First-principles data

Sc2Ge2O7 (P2_1/m) by DFT-HSE06 => theoretical energy gap 5.5 eV
NaZnSb (sodium zinc antimonide) (P4/nmm) by DFT-r2SCAN => theoretical energy gap 0.0 eV
SrPbO2 (strontium lead oxide) (C2/c) by DFT-r2SCAN => theoretical energy gap 1.8 eV
EuB2O4 (Pbcn) by DFT-HSE06 => theoretical energy gap 2.5 eV
CaAl4O7 (C2/c) by DFT-HSE06 => theoretical energy gap 5.8 eV
Ta5Ga2As (tantalum gallium arsenide) (I4/mcm) by r2SCAN+rVV10 => theoretical energy gap 0.0 eV
Ga4TiO8 (gallium titanium oxide) (C2/m) by DFT-HSE06 => theoretical energy gap 4.3 eV
Co2B (cobalt boride) (I4/mcm) by DFT-r2SCAN => theoretical energy gap 0.0 eV [measured: band gap = 0 eV (a metal, no gap)]
Zn4TeSe3 (R3m) by DD-RSH-CAM with spin-orbit coupling => theoretical energy gap 1.7 eV
LiTi3O6 (lithium titanium oxide) (Cm) by DFT-r2SCAN => theoretical energy gap 0.0 eV
GaBa2GeN (P2_1/m) by DFT-r2SCAN => theoretical energy gap 0.1 eV
Y2BeO4 (Pnma) by DFT-r2SCAN => theoretical energy gap 4.7 eV
BeAg2GeSe4 (I-4) by DFT-HSE06 => theoretical energy gap 1.7 eV
Zr4GaP (P4/mcc) by DFT-r2SCAN => theoretical energy gap 0.0 eV
TaSbO4 (Pnna) by DD-r2SCANH with spin-orbit coupling => theoretical energy gap 4.6 eV [measured: TaSbO4 (Pna21): band gap = 3.7 eV (powder, diffuse reflectance)]
Ca2CdAs2 (calcium cadmium arsenide) (Cmc2_1) by HSE06+D3 => theoretical energy gap 1.5 eV [measured: band gap = 1.0 eV (UV/vis absorption)]
Ag6MnCl12 (silver manganese chloride) (R-3) by DFT-HSE06 => theoretical energy gap 0.0 eV
Na2TlCl3 (sodium thallium chloride) (Pmc2_1) by DFT-HSE06 => theoretical energy gap 4.1 eV
chalcopyrite SnMgAs2 (I-42d) by rev-vdW-DF2 => theoretical energy gap 0.4 eV
Ba2SmSbO6 (Fm-3m) by DFT-HSE06 (remark: 4f levels left out) => theoretical energy gap 5.8 eV
Mg2RuH6 (magnesium ruthenium hydride) (Fm-3m) by DFT-HSE06 => theoretical energy gap 4.5 eV
P4S5 (P21) by DFT-HSE06 => theoretical energy gap 3.2 eV
TcP3 (technetium phosphide) (Pnma) by DFT-HSE06 => theoretical energy gap 0.9 eV
chalcopyrite CuInSe2 (I-42d) by r2SCAN+rVV10 => theoretical energy gap 0.0 eV [measured: band gap = 0.98 eV (chalcopyrite)]
orthorhombic As2O5 by DFT-HSE06 => theoretical energy gap 3.9 eV
Ru-Al compound Ru2Al3 (I4/mmm) by DFT-r2SCAN => theoretical energy gap 0.0 eV
Fe2AlB2 (iron aluminum boride) (Cmmm) by DFT-r2SCAN => theoretical energy gap 0.0 eV [measured: band gap = 0 eV (metallic, no gap)]
Nd4O4Se3 (Amm2) by DD-r2SCANH (remark: 4f levels left out) => theoretical energy gap 2.4 eV [measured: band gap = 1.87 eV (diffuse reflectance)]
Rh-Au-Bi compound RhAuBi4 (P4/mmm) by r2SCAN+rVV10 => theoretical energy gap 0.0 eV
Ca(BrO3)2·H2O (P2_1/c) by r2SCAN0 => theoretical energy gap 7.3 eV
Zr-Ir-Bi compound ZrIrBi (F-43m), start: r²SCAN by GW (G₀W₀@r2SCAN) => theoretical energy gap 0.8 eV
Bi2SeS2 (Pnma) by DFT-HSE06 => theoretical energy gap 1.9 eV